Calculated properties

## BeO (space group Pnma)
r²SCAN+rVV10 results
computed band gap: 8.00 eV
observed: BeO (wurtzite, P63mc): band gap 10.6 eV

## HfP₂O₇ (space group P1̄)
r2SCAN results
formation energy: -2.88 eV/atom

## trirutile Ta₂VO₆
HSE06 results
computed least direct gap: 1.63 eV
density: 8.11 g/cm³
energy above competing phases: -45 meV/atom

## Ni₅Al₆O₁₄ (space group P2/m)
r2SCAN results
net magnetic moment: 0.00 μB/atom

## Rb2BaSnTe4 (space group P21212), temperature: 300
HSE06 results
lattice thermal conductivity along c at 300 K by the Boltzmann equation in HSE06: 0.22 W/(m K)

## GdMnNi₂Cu₂(2 0 1) slab (space group Cmmm)
r2SCAN results
surface energy: 1.69 J/m2

## AlTaO₄ (space group I4₁md), temperature: 300
Boltzmann equation in r²SCAN results
mean lattice thermal conductivity at 300 K by the Boltzmann equation in r2SCAN: 10.87 W/(m K)
lattice thermal conductivity in its worst direction at 300 K by the Boltzmann equation in r2SCAN: 10.67 W/(m K)
ratio of the best direction's lattice thermal conductivity to the worst's at 300 K by the Boltzmann equation in r2SCAN: 1.03
mean width of the phonons, as a share of their frequency, at 300 K by the Boltzmann equation in r2SCAN: 1.88 %
share of the lattice thermal conductivity that is tunnelling between modes at 300 K by the Boltzmann equation in r2SCAN: 4.38 %
observed: AlTaO4 (C2/m): thermal conductivity 3.9 W/(m K) (polycrystal, 94.5% dense, 298 K, laser flash with DSC heat capacity)

## SrZnO₂ (space group Pnma)
r²SCAN+rVV10 results
net magnetic moment: 0.00 μB/atom